1. NaNbO3 (R3m), +0.75% biaxial strain in the (0001) plane: DFT-PBE computed band gap 2.47 eV [measured: NaNbO3 (Pbcm): optical gap = 3.5 eV (at an unstated temperature, by electron energy-loss spectroscopy, on a polycrystal)]
2. SnSe2O6 (No. 205), under uniaxial strain of +0.75% in the [001] direction: DFT-PBEsol volume 15.6 Å³ per atom
3. W3Mo5 (C2/m): PET-OMAD-S (machine-learned potential) lowest optical phonon at the zone centre (negative if imaginary) 115.5 cm⁻¹
4. Cu4CoNiSn2 (No. 38), under uniaxial strain of +1.2% in the [001] direction: SevenNet-l3i5 (machine-learned potential) energy relative to the unstrained cell 0.616 meV/atom, uniaxial stress, positive in tension 1.184 GPa
5. NiCoAl2 (No. 160): DFT-PBE mean Fermi velocity 2.198 10⁵ m/s, spin polarisation near the Fermi level -47.09 %, largest spin moment on one atom 1.311 μB, Drude plasma energy (mean over directions) 5.153 eV, Drude plasma energy (in the basal plane) 5.189 eV, Drude plasma energy (along c) 5.079 eV
6. Sn3SSeTe (No. 156): PET-MAD-S 1.6 (machine-learned potential) bulk modulus 30 GPa
7. Sc3V3Bi2 (No. 38), under 2 GPa: optB88-vdW (remark: doubtful) density of states within about 0.2 eV of the Fermi level 1.140 states/eV per atom
8. Rb4MnCo3F12 (Cmmm): PBE+U largest spin moment on one atom 4.670 μB
9. LiBiI4 (C2/m): PBE+D3(BJ) bulk modulus 15 GPa
10. PdAuBi8 (No. 21): DFT-r2SCAN density of states within about 0.2 eV of the Fermi level 0.556 states/eV per atom
11. ordered GaSb0.75As0.25 (No. 8), biaxially strained by -1% in the (001) plane: MACE-MPA-0 (machine-learned potential) volume 27.9 Å³ per atom
12. Hf3AlC (No. 221): SevenNet-0 (machine-learned potential) (remark: without LO-TO splitting) highest zone-center phonon frequency 391 cm⁻¹
13. Fe6PtNi5 (P4/mmm), -0.8% uniaxial strain along [110]: EAM (force field) volume 11.5 Å³ per atom
14. Cd3Zn3SSe5 (No. 156): Stillinger-Weber (force field) volume 24.7 Å³ per atom
15. AgAlCl4 (No. 112): DFT-PBEsol mean electron effective mass 0.44 electron masses
16. Cu3Mn (Pmmm), on the lattice of Cu3Zn: DFT-PBEsol net magnetic moment 0.91 μB per atom
17. Ba2GeTe3 (No. 164): DFT-PBEsol mean electron effective mass 0.22 electron masses
18. Li8NbO6 (R-3): WC (remark: doubtful) density of states within about 0.4 eV of the Fermi level 0.309 states/eV per atom
19. PdNi3GeSi (No. 51): DFT-r2SCAN volume 12.2 Å³ per atom
20. α-Ti (No. 194), biaxially strained by -2.4% in the (0001) plane: EAM (force field) lowest optical phonon at the zone centre (negative if imaginary) 111.7 cm⁻¹
21. WVS2Te2 (No. 187): DFT (LDA) density of states within about 0.2 eV of the Fermi level 0.671 states/eV per atom, spin polarisation near the Fermi level -5.02 %, largest spin moment on one atom 0.413 μB
22. GaS (R-3m): PBE+D3(BJ) computed smallest direct gap 1.517 eV [measured: GaS (3-layer polytype, R-3m): band gap = 2.55 eV (film, room-temperature photoluminescence)]
23. CdO (No. 225): DFT-PBE bulk modulus 127 GPa [measured: bulk modulus = 140 GPa]
24. wurtzite BN, +2.4% biaxial (0001) strain at constant perpendicular cell length: revPBE+D3 (remark: without LO-TO splitting) highest zone-center phonon frequency 1091 cm⁻¹ [measured: unstrained BN (hexagonal, AA' stacking, P63/mmc): highest zone-centre phonon = 1367 cm⁻¹ (infrared spectroscopy)]
25. GeBi2S2Te2, atomically thin sheet, in-plane uniaxial ε = +3.2%, ⊥ shortest lattice translation: PET-OMat-S (machine-learned potential) lowest optical phonon at the zone centre (negative if imaginary) 26.75 cm⁻¹
26. Sb2Se2Te, sheet: DFT-PBE lattice constant a 4.141 Å, mean distance to the nearest neighbour 2.925 Å, height between the outermost atoms 6.991 Å
27. CoNiGeSi (No. 25), +2.4% [001] uniaxial strain, lateral dimensions fixed: DFT-PBE (remark: doubtful: it relaxed to a cell whose proportions differ from the given one's by over 8%) density of states within about 0.2 eV of the Fermi level 0.584 states/eV per atom, mean Fermi velocity 2.890 10⁵ m/s, energy relative to the unstrained cell 7.075 meV/atom, uniaxial stress, positive in tension 7.244 GPa
28. MgZnSSe (No. 25): PET-OMat-S (machine-learned potential) formation energy -1.03 eV per atom
29. NbPtTe4 (No. 10): PBE+D3(BJ) density 8.576 g/cm³, mean distance to the nearest neighbour 2.734 Å, lattice constant a 5.772 Å, lattice constant b 3.823 Å, lattice constant c 7.008 Å, β of the conventional cell 91.35 °
30. HfWSe4 (Pc): DFT-PBEsol computed band gap 0.00 eV
31. Sn3S5Se (No. 156): PET-OMAD-S+D3(BJ) (machine-learned potential) (remark: without LO-TO splitting) highest zone-center phonon frequency 348 cm⁻¹
32. ordered Ge0.5Si0.5O2 (No. 69), under 8 GPa: DFT-PBE mean electron effective mass 0.57 electron masses